Calculations on diamond-cubic germanium [Fd-3m, cubic] with r2SCAN yield an isotropic Poisson ratio (VRH) of 0.196, a theoretical Vickers hardness (H_v, empirical model) of 8.169 GPa, an aggregate compressional wave velocity V_P of 5.210 km/s, an aggregate shear-wave velocity V_S of 3.203 km/s and a Debye temperature from elastic constants of 370.7 K. When it is measured, the Poisson's ratio is 0.207 (isotropic average of measured elastic constants), the Knoop hardness is 750 kgf/mm², the longitudinal speed of sound is 5.32 km/s, the transverse speed of sound is 3.1 km/s (293 K) and the Debye temperature is 366 K (cubic, 300 K).

With optB88-vdW, we obtain for antifluorite Mg2Sn [Fm-3m] an isotropic Poisson ratio (VRH) of 0.212, an aggregate compressional wave velocity V_P of 4.793 km/s, an aggregate shear-wave velocity V_S of 2.898 km/s and a Debye temperature from elastic constants of 320.4 K. Experimentally, it has a Debye temperature of 240 K (300 K).

With r2SCAN, we obtain for ScNiP [F-43m, cubic] an isotropic Poisson ratio (VRH) of 0.253, an aggregate compressional wave velocity V_P of 6.841 km/s, an aggregate shear-wave velocity V_S of 3.934 km/s and a Debye temperature from elastic constants of 526.5 K.

With PBEsol, we obtain for half-Heusler ScNiSb [F-43m] an isotropic Poisson ratio (VRH) of 0.237, an aggregate compressional wave velocity V_P of 5.600 km/s, an aggregate shear-wave velocity V_S of 3.286 km/s and a Debye temperature from elastic constants of 412.1 K.